rutile WO2 by PET-OMAD-S (machine-learned potential) → B0 285 GPa
WSSe (space group P-6m2), +2% biaxial strain in the (0001) plane by GFN1-xTB (tight binding) → mean atomic volume 18.5 Å^3/atom
Cu2NiSn (space group Amm2), +1.5% uniaxial strain along [100] by DFT (PBEsol) → maximum first-shell bond length around copper 2.892 Å, average transverse strain -0.490 %
RbAlO2 (space group Fd-3m) by DFT (PBEsol) → lattice parameter along the a axis 8.075 Å, crystal density 3.644 g/cm^3, mean nearest-neighbor separation 2.148 Å, shortest Al–neighbor distance in the first coordination shell 1.748 Å, maximum first-shell bond length around aluminum 1.748 Å; vs measured: a = 7.91 Å (diffraction)
ZrWGe4 (space group P2), +0.5% biaxial strain in the (001) plane by DFT (PBE) → density of electronic states g(E) within roughly 0.4 eV on either side of the Fermi level 0.358 states/eV per atom, strain-induced change in total energy 0.781 meV atom⁻¹, average in-plane stress (σxx + σyy)/2 (tensile > 0) 1.608 GPa
AgTaO3 (space group R-3c), -1.5% uniaxial strain along [0001] by DFT (PBEsol) → effective mass of electrons 0.45 m_0
AlB3As4 (space group P-6m2) by PET-OMat-S+D3(BJ) (machine-learned potential) → mean atomic volume 20.6 Å^3/atom
MoCo2Al (space group P4/mmm) by SevenNet-0 (machine-learned potential) → B0 139 GPa
BVSi2 (space group R3m), at 8 GPa by PET-OMat-S (machine-learned potential) → mean atomic volume 11.8 Å^3/atom
BaGa2H2 (space group P-3m1), +3% uniaxial strain along [0001] by PET-MAD-S 1.6 (machine-learned potential) → strain-induced change in total energy 2.953 meV atom⁻¹, uniaxial stress (tension positive) 1.797 GPa
HfO2 (space group P42/nmc) by GW (G0W0@PBE) → theoretical band gap 6.34 eV; vs measured: HfO2 (phase not stated): band gap 6.0 eV
ZrGeO4 (space group R-3m), +2.4% shear strain between [1-100] and [0001] by DFT-LDA → theoretical min. direct gap 4.583 eV